Formula & Symmetry & System & measured & Functional & Calculated bandgap energy [eV] \\
\hline
AgHfPO5 & C2/c & - & - & GW (G0W0@r²SCAN) & 5.15 \\
barium zirconium fluoride BaZrF6 & Cmme, No. 67 & - & - & MS1 & 7.05 \\
WNbS2Se2 & R3m & - & - & DFT (r2SCAN) & 0.00 \\
CsIF6 & R-3 & +1% biaxial strain in the (10-10) plane & - & evGW0@r²SCAN & 7.42 \\
ZrGeO4 & Cmmm, No. 65 & -1.5% biaxial strain in the (010) plane & - & TPSS & 1.61 \\
Hg6S5Se & P31m, No. 157 & on the lattice of Cd6S5Se & - & hybrid DFT (HSE06) & 0.43 \\
CdAg2GeTe4 & I-4, No. 82 & - & - & DFT-LDA & 0.00 \\
Ba2As2O7 & Imma, No. 74 & - & - & vdW-DF-cx & 0.49 \\
chromium cadmium aluminum fluoride CrCdAlF6 & P312, No. 149 & - & - & r²SCAN+SOC & 2.15 \\
Al4ZnP4S & R3m, No. 160 & on the lattice of ZnGa4P4S & - & vdW-DF-C09 & 1.50 \\
N & C2/c, No. 15 & +2% uniaxial strain along [001] & N2 (Pa-3): optical gap 8.5 eV (film, 6 K, VUV absorption) & PBEsol+D3(BJ) & 7.21 \\
CO2 & Pnma, No. 62 & at 2 GPa & - & M06-2X & 11.17 \\
ZrHf3N4 & I4/mmm & - & - & DFT (r2SCAN) & 0.00 \\
intermetallic Sc2ZnAl3 & R-3m, No. 166 & -0.75% biaxial strain in the (0001) plane & - & DFT (r2SCAN) & 0.00 \\
KIF2 & P6_3/mmc, No. 194 & - & - & DFT (PBEsol) & 1.59 \\
InAl3N4 & R3m & - & - & GW (G0W0@PBEsol) & 2.24 \\